Computed values

zirconium silicon selenide (ZrSiSe) (P4/nmm, tetragonal), on the lattice of ZrSiTe; hybrid DFT (HSE06); calculated VBM–CBM gap: 0.0 eV
VMoH (Cm); DFT (LDA); calculated VBM–CBM gap: 0.0 eV
intermetallic Mo3Al5 (P4/mmm, tetragonal), +4.5% shear strain between [110] and [001]; DFT (LDA); calculated VBM–CBM gap: 0.0 eV
intermetallic ErGa3 (Pm-3m, cubic); AM05+U; calculated VBM–CBM gap: 0.0 eV
lead zinc telluride (PbZnTe2) (R-3m, rhombohedral), on the lattice of CdZnTe2; DFT (r2SCAN); calculated VBM–CBM gap: 0.0 eV
magnesium cadmium mercury telluride (Mg2CdHg2Te5) (I-4m2, tetragonal), +3% biaxial strain in the (110) plane, other dimensions held; DFT (LDA); calculated VBM–CBM gap: 0.3 eV
ordered Si1.5Ge0.5C (Cm, monoclinic), at 9 GPa; DFT-PBE; calculated VBM–CBM gap: 0.0 eV
NaCl-type sodium iodide, at 4 GPa; hybrid DFT (HSE06); calculated VBM–CBM gap: 5.2 eV [experimental value: NaI (Fm-3m) at ambient pressure: optical gap 5.6 eV (lowest absorption peak)]
SnMo3SeTe7 (P3m1, trigonal); DFT (LDA); calculated VBM–CBM gap: 0.0 eV
titanium molybdenum sulfide (TiMo3S8) (P-6m2, hexagonal), -3% biaxial strain in the (0001) plane, other dimensions held; DFT-PBE; calculated VBM–CBM gap: 0.0 eV
WMoSe4 (P-6m2); GW (G0W0 from PBE) (remark: doubtful); calculated VBM–CBM gap: 1.0 eV [experimental value: Mo0.5W0.5Se2 (monolayer, P63/mmc): optical gap 1.57 eV (monolayer, 300 K, photoluminescence)]
hafnium carbide (HfC) (P63/mmc, hexagonal); WC; calculated VBM–CBM gap: 0.0 eV
TeI, sheet, -1.5% biaxial strain in its plane; DFT (r2SCAN); calculated VBM–CBM gap: 1.1 eV
ordered Ge0.25Si0.75O2 (Pmmm, orthorhombic); DFT (LDA); calculated VBM–CBM gap: 3.9 eV
YbMg2Bi2 (P-3m1); hybrid DFT (HSE06) (remark: 4f levels left out); calculated VBM–CBM gap: 0.9 eV [experimental value: band gap 0.3 eV (powder, thermal gap from Arrhenius fit of intrinsic resistivity)]
alumina (Al2O3) (R-3, rhombohedral); B3LYP; calculated VBM–CBM gap: 8.1 eV [experimental value: Al2O3 (sapphire, R-3c): band gap 8.86 eV (perpendicular orientation)]
ordered W0.5Mo0.5O3 (Amm2, orthorhombic), +3% uniaxial strain along [010]; PBE0@PBE; calculated VBM–CBM gap: 3.9 eV
In3Al2GaS6, sheet; HSE06@PBE; calculated VBM–CBM gap: 3.0 eV
Ge2SbBiS5 (P3m1, trigonal); GW (G0W0 from PBE); calculated VBM–CBM gap: 0.7 eV
indium gallium aluminum arsenide (In3Ga2AlAs6) (P-4m2, tetragonal); HSE03; calculated VBM–CBM gap: 0.8 eV
niobium tungsten rhenium sulfide (NbWReS6), ultrathin sheet; DFT-PBE; calculated VBM–CBM gap: 1.3 eV
sodium tantalum niobium oxide (Na2TaNbO6) (R3, rhombohedral); AM05; calculated VBM–CBM gap: 2.6 eV
NaCl-type barium telluride, -4.5% uniaxial strain along [111], other dimensions held; GLLB-SC; calculated VBM–CBM gap: 2.8 eV
ordered Cd0.5Zn0.5Te (Cm, monoclinic); DFT (LDA); calculated VBM–CBM gap: 0.6 eV
CdIn2SiO6 (P-6m2, hexagonal), on the lattice of CdIn2GeO6; hybrid DFT (HSE06); calculated VBM–CBM gap: 0.0 eV
rhombohedral BiAlO3 (R3c); DFT-PBEsol; calculated VBM–CBM gap: 2.8 eV
germanium nitride (Ge3N4) (P31c, trigonal), +2% uniaxial strain along [0001], other dimensions held; optB88-vdW; calculated VBM–CBM gap: 1.9 eV
Mg2AsTe2 (P63/mmc, hexagonal), at 1.5 GPa; DFT-PBE; calculated VBM–CBM gap: 0.0 eV
CoBrCl, ultrathin sheet; HSEsol (remark: doubtful: the run may have ended in a false, metastable or unconverged electronic or spin state); calculated VBM–CBM gap: 2.6 eV
ilmenite-type cobalt titanate, +3% biaxial strain in the (10-10) plane; DFT (r2SCAN); calculated VBM–CBM gap: 1.0 eV [experimental value: unstrained CoTiO3 (R-3): band gap 2.28 eV]
Sr2TiSnO6 (P4/mmm); PBE0; calculated VBM–CBM gap: 4.2 eV
intermetallic Ti2W3 (Fmmm, orthorhombic), -2.25% biaxial strain in the (010) plane, other dimensions held; PBE+D3(BJ); calculated VBM–CBM gap: 0.0 eV